## YScInN3 in Imm2, indium-site gallium, 1 in 5
PBE results
cell length a: 3.338 Å
b: 4.700 Å
lattice parameter c: 9.956 Å
mean dopant-site bond length (CN = 6): 2.351 Å
relative change in volume per atom: -0.963 %

## ZrMoN2 in P-6m2
LDA results
mean density of states in a window of roughly ±0.4 eV centred on EF: 0.417 states/eV per atom

## hexagonal LiZnSb in P63mc
PBE results
cell length a: 4.462 Å
lattice parameter c: 7.232 Å
ρ_calc: 5.168 g/cm^3
average nearest-neighbor distance ⟨dNN⟩: 2.755 Å
minimum atomic pair distance r_min: 2.713 Å
experiment: a = 4.42 Å, density 5.222 g/cm³ (GaGeLi type)

## Hf3Sb(0001) surface in P63/mmc, 7.7 Å film
PBE results
surface energy γ: 1.20 J m⁻²